First-principles data

Compound  Symmetry  Case  Functional  Remark  Result  experimental value
K2WBr3I3  R3m  -  PBEsol  -  average volume per atom 34 Å^3/atom  -
BN  -  two-dimensional structure, -2.4% uniaxial strain along a shortest lattice vector  HSEsol  -  theoretical electronic band gap 5.7 eV  -
CuInSnO4  Pmc21  at 5 GPa  PBEsol  -  electronic density of states near the Fermi level (within about 0.4 eV) 0.187 states/eV per atom  -
NaAg4Sb2  R-3m  +3% uniaxial strain along [1-100], other dimensions held  rev-vdW-DF2  -  theoretical electronic band gap 0.0 eV  -
ordered In0.2Al0.8N  R-3m  -  SevenNet-l3i5 (machine-learned potential)  without LO-TO splitting  highest Γ-point phonon frequency 882 1/cm  -
SnSe2  Pa-3  -  PET-OMat-S (machine-learned potential)  -  average volume per atom 26 Å^3/atom  SnSe2 (P-3m1): volume 25.73 Å³/atom (diffraction)
LiBiGe2O6  P4/mmm  at 12 GPa  PBE  -  theoretical electronic band gap 1.3 eV  -
RbNiHfO4  Imm2  -  PBE+U  -  E_f -2.3 eV per atom  -